At the r2SCAN meta-GGA level, Ni3S4 in Fd-3m shows an energy of formation of -0.49 eV/atom. Experiment gives Ni3S4 (Fd-3m) a formation enthalpy of -301.2 kJ/mol (298 K).
According to LAK, Rb3Sb2Br9 in P-3m1 (on the r2SCAN+rVV10 structure) has a computed band gap of 2.09 eV. When it is measured, the optical gap is 2.48 eV (at an unstated temperature).
According to B3LYP, Cl5KPb2 in P2_1/c has a computed band gap of 4.79 eV. In experiments on Cl5KPb2 (P21/c), the band gap is 4.79 eV (monoclinic).
According to optB86b-vdW, NiCO3 in R-3c (remark: in its own antiferromagnetic order) has a net moment of 0.00 μB/atom.
At the r²SCANh level, B2Bi4O9 in P2_1/c shows a static permittivity of 59.4.
According to revPBE, CeNi2Al3 in P6/mmm has a longitudinal speed of sound of 5.95 km/s, a transverse speed of sound of 3.51 km/s and a Debye temperature of 453 K.
According to r2SCAN meta-GGA, BaGa2Si2O8 in C2/c (on the r2SCAN+D4 structure) has an electronic permittivity of 2.71.
At the PBEsol-1/2 level, empressite (AgTe) (r2SCAN+rVV10 optimized structure) shows a computed band gap of 0.52 eV. In experiments on it, the band gap is 0.73 eV (orthorhombic).